{"compound": "MgInCl3", "space_group": "P63/mmc, #194", "method": "r2SCAN+rVV10", "calculated electronic band gap [eV]": 4.1}
{"compound": "Ga2SiTe", "space_group": "I-42d", "method": "DFT (r2SCAN)", "calculated electronic band gap [eV]": 1.1}
{"compound": "SrPd3Zn2", "space_group": "P6/mmm, #191", "method": "DFT (r2SCAN)", "calculated electronic band gap [eV]": 0.0}
{"compound": "CsSrH3", "space_group": "Pm-3m, #221", "method": "DFT (r2SCAN)", "calculated electronic band gap [eV]": 3.3}
{"compound": "Li2GeTe3", "space_group": "Cc, #9", "method": "hybrid DFT (HSE06)", "calculated electronic band gap [eV]": 1.4}
{"compound": "hexagonal perovskite Ba5Nb4O15", "method": "DFT (r2SCAN)", "calculated electronic band gap [eV]": 3.2, "lab value": "band gap = 3.78 eV (powder, diffuse reflectance)"}
{"compound": "Hg2Cd2ZnTe5", "space_group": "C2, #5", "method": "hybrid DFT (HSE06)", "calculated electronic band gap [eV]": 1.0}
{"compound": "SrH(OH)", "space_group": "P21/m, #11", "method": "hybrid DFT (HSE06)", "calculated electronic band gap [eV]": 4.5}
{"compound": "iron uranate", "space_group": "Pbcn, #60", "method": "hybrid DFT (HSE06)", "calculated electronic band gap [eV]": 3.1}
{"compound": "calcite-type InBO3", "space_group": "R-3c", "method": "r2SCAN+rVV10", "calculated electronic band gap [eV]": 3.6, "lab value": "band gap = 5.3 eV (calcite type, powder)"}
{"compound": "ZnCoFe4O8", "space_group": "R3m", "method": "hybrid DFT (HSE06)", "calculated electronic band gap [eV]": 2.1, "lab value": "ZnCoFe4O8 (alloy, Fd-3m): band gap = 1.31 eV (diffuse reflectance)"}
{"compound": "ilmenite-type MgGeO3", "space_group": "R-3", "method": "hybrid DFT (HSE06)", "calculated electronic band gap [eV]": 5.9, "lab value": "MgGeO3 (Pbca): optical gap = 5.68 eV (polycrystal, 295 K, diffuse reflectance)"}